Calculated properties

Within GW (G0W0 from PBE), InAlPAs (Pmm2) (+1.2% biaxial strain in the (001) plane) is found to have a theoretical band-gap energy of 1.45 eV.
the Hg-Sn-Bi compound HgSnBi2 (R3m) was studied in PET-MAD-S 1.6 (machine-learned potential), where its B0 equals 37 GPa.
Pb8Cd2S5Te5 (Cm) (-1% uniaxial strain along [100]) was studied in SevenNet-0 (machine-learned potential), where its ΔE vs. the undeformed cell equals 0.391 meV atom⁻¹ and its uniaxial stress (tension positive) equals -0.406 GPa.
Within AM05, Pt2GeSi (P21/m) (+0.5% biaxial strain parallel to (001)) is found to have a mean atomic volume of 15.6 Å³ per atom.
Within PET-OMAD-S (machine-learned potential), the calcium silver germanide CaAgGe (P-62m) is found to have an arithmetic mean of the Voigt and Reuss shear moduli of 27.59 GPa, an E_Hill of 72.25 GPa, a C11 of 92.67 GPa, a C12 of 44.22 GPa, a C13 of 50.43 GPa and a C33 of 92.95 GPa.
Al2PSb (P-4m2) was studied in PBEsol, where its theoretical band-gap energy equals 0.52 eV.
Within MACE-MPA-0 (machine-learned potential), TlBiTeSe (C2/m) is found to have a heat of formation of -0.40 eV/atom.
Within r²SCAN, the Mn-Co-Ni compound Mn3Co2Ni (P4/mmm) is found to have an average DOS within approximately ±0.2 eV of the Fermi level of 0.586 states/eV per atom, a spin polarization near the Fermi level of 83.34 % and a maximum site-projected spin moment of 3.428 Bohr magnetons.
the rubidium copper scandium nitride RbCuScN2 (P-4m2) was studied in HSE06, where its net spin moment equals 0.20 μ_B/atom.
InAl2BP4 (P3m1) (ε_[0001] = -0.75%, uniaxial) was studied in GFN1-xTB (tight binding) (remark: without LO-TO splitting), where its highest optical phonon frequency at Γ equals 648 cm⁻¹.
the niobium tungsten molybdenum selenide Nb2WMoSe8 (Imm2) (+1% biaxial strain parallel to (010)) was studied in PBE+D3(BJ), where its lattice constant a equals 3.382 angstrom, its b-axis length equals 25.16 angstrom, its c lattice constant equals 5.860 angstrom, its mass density equals 7.309 g cm⁻³, its mean nearest-neighbor separation equals 2.568 angstrom and its shortest center-to-vertex distance in the W coordination polyhedron equals 2.547 angstrom.
Within PBE, the gallium aluminum nitride GaAlN2 (P3m1) (P3m1 ordered phase, 33% dissimilar pairs) is found to have a heat of formation of -0.93 eV/atom.
Ag5Cl3I2 (Immm) (+3% biaxial strain parallel to (001)) was studied in GFN1-xTB (tight binding), where its mean atomic volume equals 25.0 Å³ per atom.
Pt3Ni2Ge2Si3 (Cmmm) (at 16 GPa) was studied in PBE+D3(BJ), where its lattice constant a equals 3.933 angstrom, its b-axis length equals 25.32 angstrom, its c lattice constant equals 2.653 angstrom, its mass density equals 11.72 g cm⁻³, its mean nearest-neighbor separation equals 2.386 angstrom and its shortest center-to-vertex distance in the Si coordination polyhedron equals 2.320 angstrom.
A two-dimensional structure of molybdenum disulfide (MoS2) was studied in PBE0@PBE, where its VBM depth below vacuum equals 6.44 eV.
the zirconium tungsten oxide ZrWO5 (I4mm) was studied in MACE-MPA-0 (machine-learned potential), where its lowest zone-centre optic mode frequency (negative when imaginary) equals -147.4 cm⁻¹.
Within PBE, the Co-Pt compound CoPt (Pm-3m) is found to have an average DOS within approximately ±0.2 eV of the Fermi level of 1.664 states/eV per atom, a spin polarization near the Fermi level of -86.80 %, a maximum site-projected spin moment of 1.970 Bohr magnetons and an energy per atom referenced to the P4/mmm structure of 175.1 meV atom⁻¹. When CoPt (P4/mmm) is measured, the ordered moment is 1.7 μB (for Co, on a powder).
Within PW91, the magnesium zinc oxide Mg4ZnO5 (I4/mmm) is found to have a hole effective mass (harmonic mean over directions) of 0.843 mₑ.
Within PET-OMat-S (machine-learned potential), Pb2SnS2Te (Immm) (-3% biaxial strain parallel to (001)) is found to have a mean atomic volume of 27.9 Å³ per atom.
CoNi3GeSi3 (Pm) (under biaxial strain of +2% in the (001) plane, other dimensions fixed) was studied in PBEsol, where its ΔE vs. the undeformed cell equals 12.27 meV atom⁻¹ and its ⟨σ∥⟩ (tension positive) equals 7.830 GPa.
cesium tin(IV) iodide double perovskite (ε_[111] = -1.5%, uniaxial) was studied in HSE06@PBE, where its theoretical smallest direct gap equals 0.933 eV.
Within Tersoff (force field), SiGe (Imm2) (-1% biaxial strain parallel to (001)) is found to have a ΔE vs. the undeformed cell of 2.503 meV atom⁻¹ and a ⟨σ∥⟩ (tension positive) of -1.788 GPa.
Within PET-OMat-S+D3(BJ) (machine-learned potential), the scandium indium gallium nitride Sc3InGa2N6 (P3m1) (-2.4% biaxial strain parallel to (0001)) is found to have a ΔE vs. the undeformed cell of 18.95 meV atom⁻¹ and a ⟨σ∥⟩ (tension positive) of -12.04 GPa.
Within PBEsol, the nickel antimonide Ni3Sb (Pm-3m) is found to have an average DOS within approximately ±0.2 eV of the Fermi level of 0.875 states/eV per atom and a Fermi-surface average of vF of 2.666 10⁵ m/s.